TiS2 in Fm-3m, cubic | PW91 (remark: doubtful) | average DOS within approximately ±0.2 eV of the Fermi level: 0.954 states/eV per atom
HfTiVN3 in P3m1, trigonal | optB86b-vdW (remark: doubtful: it includes the strain energy of another functional's geometry) | ΔHf: -1.67 eV atom⁻¹
rock-salt ZrN, at 8 gigapascals | DFT (PBE) | average DOS within approximately ±0.2 eV of the Fermi level: 0.318 states/eV per atom | average electron speed at the Fermi level: 10.54 10⁵ m/s
ZrTi3O8 in Cm, monoclinic, under biaxial strain of +2.4% in the (100) plane | r2SCAN+D3(BJ)-ATM (remark: doubtful) | hole effective mass mh* harmonically averaged over directions: 5.439 m₀
NaLiFe2F6 in Amm2, orthorhombic, moments aligned ferromagnetically | DFT (PBEsol) | volume per atom: 10.7 Å^3/atom
Ga3AlN2As2 in Cmm2, orthorhombic, under biaxial strain of +1% in the (001) plane | DFT (PBEsol) | average DOS within approximately ±0.2 eV of the Fermi level: 0.118 states/eV per atom | energy relative to the unstrained structure: 1.179 meV atom⁻¹ | average in-plane stress (tensile positive): 1.336 GPa
NaO3Cl in P21/m, monoclinic | DFT (PBEsol) | ⟨dNN⟩ (Na site, 9-fold coordination): 2.682 Å
Al5In3P2As2Sb4 in Cm, monoclinic | DFT (PBEsol) | volume per atom: 27.0 Å^3/atom
4H diamond (C) in P63/mmc | B3PW91 | calculated band gap: 6.67 eV [measured: C (diamond, Fd-3m): band gap 5.47 eV]
La2TaNbO8 in C2, monoclinic, under biaxial strain of -1.5% in the (100) plane | DFT (r2SCAN) | unit cell dimension a: 7.250 Å | unit cell dimension b: 11.32 Å | c lattice constant: 5.102 Å | density: 6.912 g/cm³ | mean distance to the closest neighbouring atom: 1.983 Å | distance from tantalum to the closest atom in its first coordination shell: 1.871 Å
In2GaAl5N8 in P3m1, trigonal, under biaxial strain of +1.6% in the (0001) plane | DFT (PBE) | unit cell dimension a: 3.293 Å | c lattice constant: 21.01 Å | density: 4.598 g/cm³ | mean distance to the closest neighbouring atom: 1.940 Å | distance from gallium to the closest atom in its first coordination shell: 1.955 Å | longest Ga bond length in the first coordination shell: 2.001 Å
Mg2SnSiN4 in I-4, tetragonal | DFT (PBEsol) | ΔHf: -0.85 eV atom⁻¹